Longitudinal speed of sound, by material and method

### ferroelectric LiNbO3
| source | value | notes |
|---|---|---|
| GGA-PBEsol | 6.636 km/s | calculated |
| r²SCAN | 6.664 km/s | calculated |
| LDA | 6.915 km/s | calculated |
| measured | 6.57 km/s | acoustic velocity for backward Brillouin scattering |

### orthorhombic ZnSb (Pbca)
| source | value | notes |
|---|---|---|
| GGA-PBE | 3.72 km/s | calculated |
| GGA-PBEsol | 3.89 km/s | calculated |
| LDA | 4 km/s | calculated |
| measured | 3.912 km/s | 300 K, Hill average of the ultrasonic elastic constants of Balazyuk et al. |
| measured | 3.91 km/s | at room temperature, from ultrasonic elastic constants |

### natrolite (Na2Al2Si3O10·2H2O)
| source | value | notes |
|---|---|---|
| r²SCAN | 6.6 km/s | calculated |
| measured | 6.11 km/s | natrolite |

### AgInTe2 (I-42d)
| source | value | notes |
|---|---|---|
| r²SCAN | 3.228 km/s | calculated |
| PET-OMAD-S+D3(BJ) (machine-learned potential) | 3.331 km/s | calculated |
| GGA-PBEsol | 3.258 km/s | calculated |
| measured | 3.159 km/s | diamond-like, ceramic, ultrasonic resonance interference |
| measured | 3.12 km/s | at room temperature, by ultrasonic pulse-echo, on a polycrystal |
| measured | 3.125 km/s | polycrystal, 295 K, ultrasonic pulse-echo |

### NaBrO3 (P213)
| source | value | notes |
|---|---|---|
| r²SCAN | 4.13 km/s | calculated |
| GGA-PBEsol | 3.96 km/s | calculated |
| LDA | 4.43 km/s | calculated |
| measured | 4 km/s | 298 K |
| measured | 3.954 km/s | cubic, single crystal, 298 K, Hill average of single-crystal constants, adiabatic, ultrasonic pulse |
| measured | 3.945 km/s | cubic, single crystal, 300 K, Hill average of single-crystal constants, adiabatic, ultrasonic pulse |

### neodymium gallium garnet (Nd3Ga5O12)
| source | value | notes |
|---|---|---|
| r²SCAN | 6.55 km/s | calculated |
| measured | 6.487 km/s | garnet, 293 K, Hill average of single-crystal elastic constants, ultrasonic pulse |

### YAG (Y3Al5O12)
| source | value | notes |
|---|---|---|
| GGA-PBEsol | 8.39 km/s | calculated |
| LDA | 8.55 km/s | calculated |
| r²SCAN | 8.62 km/s | calculated |
| measured | 8.6 km/s | garnet, single crystal |
| measured | 8.56 km/s | garnet |
| measured | 8.52 km/s | garnet, 298 K, zero-pressure intercept of fit to high-pressure data, sideband fluorescence |

### apatite Ca5(PO4)3F
| source | value | notes |
|---|---|---|
| r²SCAN | 6.93 km/s | calculated |
| measured | 6.8 km/s | fluorapatite |

### calcite-type FeBO3
| source | value | notes |
|---|---|---|
| r2SCAN+U | 8.89 km/s | calculated |
| measured | 9.385 km/s | trigonal, 298 K, Hill average from measured single-crystal stiffnesses, Brillouin scattering |

### α-Ta
| source | value | notes |
|---|---|---|
| GGA-PBEsol | 4.225 km/s | calculated |
| GGA-PBE | 4.153 km/s | calculated |
| LDA | 4.25 km/s | calculated |
| measured | 4100 m/s, or 4.1 km/s | bcc |
| measured | 4.113 km/s | 298 K, quasi-isotropic |

### fcc Ir
| source | value | notes |
|---|---|---|
| rev-vdW-DF2 | 5.47 km/s | calculated |
| GGA-PBEsol | 5.614 km/s | calculated |
| r²SCAN | 5.582 km/s | calculated |
| measured | 5380 m/s, or 5.38 km/s | fcc, 293 K |
| measured | 5.416 km/s | cubic, 0 K |

### hcp Tc (P63/mmc)
| source | value | notes |
|---|---|---|
| r2SCAN+D3 | 6.64 km/s | calculated |
| GGA-PBE | 6.594 km/s | calculated |
| revTPSS | 6.75 km/s | calculated |
| measured | 6220 m/s, or 6.22 km/s | hcp, polycrystal, 298 K |

### rock-salt TiC (Fm-3m)
| source | value | notes |
|---|---|---|
| GGA-PBEsol | 10.18 km/s | calculated |
| GGA-PBE | 10.05 km/s | calculated |
| r²SCAN | 10.31 km/s | calculated |
| measured | 10.09 km/s | ceramic, 96% dense, pulse-echo ultrasonic |

### Ti3SiC2 (P63/mmc)
| source | value | notes |
|---|---|---|
| r2SCAN+rVV10 | 9.36 km/s | calculated |
| r²SCAN | 9.31 km/s | calculated |
| GGA-PBEsol | 9.27 km/s | calculated |
| measured | 9.185 km/s | polycrystal, resonant ultrasound spectroscopy |
| measured | 9.19 km/s | at room temperature, by resonant ultrasound spectroscopy, on a polycrystal |
| measured | 9100 m/s, or 9.1 km/s | 312 MAX phase |

### rock-salt NaF (Fm-3m)
| source | value | notes |
|---|---|---|
| GGA-PBE | 5.623 km/s | calculated |
| BEEF-vdW | 5.72 km/s | calculated |
| GGA-PBEsol | 5.726 km/s | calculated |
| measured | 5.666 km/s | isotropic speed |
| measured | 5.663 km/s | NaCl structure, polycrystal, derived from elastic constants and density, VRH average |

### diopside (CaMgSi2O6) (C2/c)
| source | value | notes |
|---|---|---|
| r²SCAN | 8.08 km/s | calculated |
| r2SCAN, from the elastic constants | 8.08 km/s | calculated |
| measured | 7860 m/s, or 7.86 km/s | diopside, isotropic Voigt-Reuss-Hill average from single-crystal elastic constants |
| measured | 7.84 km/s | pyroxene (diopside) |
| measured | 7.8 km/s | diopside, mean value for mineral |
| measured | 7.7 km/s | diopside |